{"formula": "rhombohedral B2NP", "sg": "R3m, no. 160", "case": "(11-20) biaxial strain, ε_∥ = +1.6%, ε_⊥ = 0", "xc": "PET-MAD-S 1.6 (machine-learned potential)", "lowest optical-branch frequency at the BZ center (negative for an imaginary mode) [cm^-1]": 312.0}
{"formula": "3R-AlCuO2", "xc": "GGA-PBEsol", "lowest optical-branch frequency at the BZ center (negative for an imaginary mode) [cm^-1]": 151.7, "average electronic part of the relative permittivity": 5.652, "long-wavelength index of refraction (isotropic average)": 2.377, "linear birefringence (e-ray index minus o-ray index)": -0.347, "lab value": "electronic permittivity = 5.1 (single crystal, in the basal plane, fit to refractive-index dispersion from interference fringes)"}
{"formula": "L10-ordered GaMn", "case": "9 GPa", "xc": "GGA-PBE", "lowest optical-branch frequency at the BZ center (negative for an imaginary mode) [cm^-1]": 206.0}
{"formula": "tetragonal HfN2Zr", "sg": "P4/mmm, no. 123", "case": "-1% [100] uniaxial strain", "xc": "r²SCAN", "lowest optical-branch frequency at the BZ center (negative for an imaginary mode) [cm^-1]": 176.2}